DFT results

Te2MoO9 (space group P-3m1), at 10 GPa / PET-OMAD-S (machine-learned potential) / volume per atom 14 Å^3/atom
CsCaH3 (space group Pm-3m), -1% biaxial strain in the (111) plane / r2SCAN+D4 / volume per atom 19 Å^3/atom
Ti3Si3N8 (space group P-6) / PBE / volume per atom 12 Å^3/atom
Zn10SSe8Te (space group Cm), -3% biaxial strain in the (001) plane / PET-MAD-S 1.6 (machine-learned potential) / volume per atom 22 Å^3/atom
K4Cl3Br (space group R-3m), +1% biaxial strain in the (0001) plane / r2SCAN / volume per atom 33 Å^3/atom
GeAs2CSe5 (space group P3m1) / rev-vdW-DF2 / volume per atom 21 Å^3/atom
Li2C3 (space group C2/m) / SevenNet-l3i5 (machine-learned potential) / volume per atom 9 Å^3/atom
NiBi2 (space group P31m) / PBEsol / volume per atom 23 Å^3/atom
SnMoSe4 (space group P-3m1) / rev-vdW-DF2 / volume per atom 23 Å^3/atom
cubic AlBiO3, at 2.5 GPa / r2SCAN+SOC / volume per atom 11 Å^3/atom
TiHfO4 (space group Cmmm) / SevenNet-l3i5 (machine-learned potential) / volume per atom 12 Å^3/atom
Fe2Co4InSi (space group R-3m), +3% biaxial strain in the (0001) plane / MACE-MPA-0 (machine-learned potential) / volume per atom 13 Å^3/atom
Co2NiSi6 (space group P-3m1), at 8 GPa / MACE-MPA-0 (machine-learned potential) / volume per atom 13 Å^3/atom
Sn3C2Ge (space group I-4m2), -2% uniaxial strain along [110] / PBE / volume per atom 21 Å^3/atom
18H-SiC (space group P3m1) / PET-OMAD-S+D3(BJ) (machine-learned potential) / volume per atom 10 Å^3/atom [measured: SiC (R3m): volume = 10.35 Å³/atom (diffraction)]
CoCu3 (space group R-3m) / EAM (force field) / volume per atom 12 Å^3/atom